First-principles data

Within PET-OMat-S (machine-learned potential), PbPt5 (Cmmm, No. 65) is found to have a volume of 16.9 Å³/atom.

Within DFT (PBEsol), NiCoLa (Imma, No. 74) is found to have a density of states within about 0.4 eV of the Fermi level of 0.914 states/eV per atom, a spin polarisation near the Fermi level of -15.53 % and a largest spin moment on one atom of 0.367 μB.

Within DFT (PBEsol), BiSnCu2 (P-6m2, No. 187) is found to have a density of states within about 0.4 eV of the Fermi level of 0.378 states/eV per atom.

Z phase (CrNbN) was studied in PBEsol+DMFT, where its largest lasting moment of a d shell in the paramagnet equals 0.118 μB, its largest instantaneous moment of a d shell equals 1.913 μB and its mass enhancement of the quasiparticles equals 1.219.

Measurements on ZnAs2 (P21/c) find a volume of 23.29 Å³/atom (diffraction). ZnAs2 (zinc diarsenide) (I4122, No. 98) was studied in PET-MAD-S 1.6+D3(BJ) (machine-learned potential), where its volume equals 20.9 Å³/atom.

Within DFT (r2SCAN), ordered InSe0.5S0.5 (P4/mmm, No. 123) (3 + 3 superlattice) is found to have a density of 5.931 g/cm³, a mean distance to the nearest neighbour of 2.819 Å, a lattice constant a of 4.069 Å, a lattice constant c of 17.28 Å, a mean distance from Se to its 6 nearest neighbours of 2.908 Å and a mean distance from S to its 6 nearest neighbours of 2.849 Å.

Ni8FeCr (P4/n, No. 85) (2 + 2 superlattice) was studied in PBEsol+DMFT, where its calculated band gap equals 0.00 eV.

Ti2ZrHfTe8 (P2/m, No. 10) (1 + 1 superlattice) was studied in r²SCAN+D3(BJ), where its mean distance from Zr to its 6 nearest neighbours equals 2.877 Å and its mean distance from Hf to its 6 nearest neighbours equals 2.855 Å.

AlPdCaGe (R3m, No. 160) was studied in DFT-LDA, where its density of states within about 0.4 eV of the Fermi level equals 0.458 states/eV per atom.

Co2Fe2SrBaP4 (C222, No. 21) (1 + 1 superlattice) was studied in SOGGA, where its formation energy equals -0.93 eV/atom.

VFe (Pm-3m) was studied in PBEsol+DMFT, where its largest lasting moment of a d shell in the paramagnet equals 0.749 μB, its largest instantaneous moment of a d shell equals 1.878 μB and its mass enhancement of the quasiparticles equals 1.902.

Within hybrid DFT (HSE06), GaAlTe3 (Pmm2, No. 25) (2 + 2 superlattice) is found to have a calculated band gap of 1.91 eV.

ordered Sn0.5Ge0.5Se2 (P2221, No. 17) (4 + 4 superlattice) was studied in DFT (r2SCAN), where its density equals 4.635 g/cm³, its mean distance to the nearest neighbour equals 2.444 Å, its lattice constant a equals 6.005 Å, its lattice constant b equals 20.11 Å, its lattice constant c equals 6.018 Å and its mean distance from Ge to its 4 nearest neighbours equals 2.373 Å.

Pt10SnPb (Pmmm) (1 + 1 superlattice) was studied in optB86b-vdW, where its density of states within about 0.4 eV of the Fermi level equals 0.848 states/eV per atom.

GaInRb2As2H2 (P3m1, No. 156) (2 + 2 superlattice) was studied in DFT (r2SCAN), where its volume equals 24.8 Å³/atom.

A 2D form of GeP (germanium phosphide) (two layers, parallel, P over Ge) was studied in rVV10, where its binding energy of the two layers equals 0.377 J/m².